Simulation summary

With PBE+D3(BJ), we obtain for ordered WSe1.5Te0.5 in P-3m1, No. 164 (P-3m1 ordering, 6% unlike pairs) a volume of 21 Å³/atom.
With optB88-vdW, we obtain for ordered TiSi0.5Ge0.5 in P-6m2, No. 187 (under biaxial strain of -0.8% in the (0001) plane) a volume of 18 Å³/atom.
Calculations on SnPb5Si2 in P3m1, No. 156 with PET-MAD-S 1.6 (machine-learned potential) yield a volume of 35 Å³/atom.
Measurements on ScNi2 (Fd-3m) find a volume of 13.72 Å³/atom (diffraction). Calculations on MgCu2-type ScNi2 with GGA-PBE yield a volume of 14 Å³/atom.
Calculations on SrLaGaO4 in I4mm with MACE-MPA-0 (machine-learned potential) yield a volume of 14 Å³/atom.
In the lab, Co (Fm-3m) shows a volume of 11.13 Å³/atom (291 K, diffraction). Calculations on fcc Co with LAK yield a volume of 12 Å³/atom.
In the lab, HgS (F-43m) shows a volume of 25.05 Å³/atom (diffraction). Calculations on HgS in P63mc, No. 186 with PET-OMat-S (machine-learned potential) yield a volume of 27 Å³/atom.
Calculations on Sn2GeSiO8 in C2/m with LAK yield a volume of 10 Å³/atom.
In the lab, CaSi2 (P-3m1) shows a volume of 22.25 Å³/atom (diffraction). With SevenNet-0 (machine-learned potential), we obtain for CaSi2 in Fm-3m a volume of 24 Å³/atom.
With GGA-PBEsol, we obtain for PbAl2HfO6 in R32 a volume of 10 Å³/atom.
With r²SCAN, we obtain for PdHfO3 in R-3, No. 148 (+2% uniaxial strain parallel to [0001]) a volume of 13 Å³/atom.
With r²SCAN, we obtain for Th2GaH4 in I4/mcm, No. 140 a volume of 13 Å³/atom.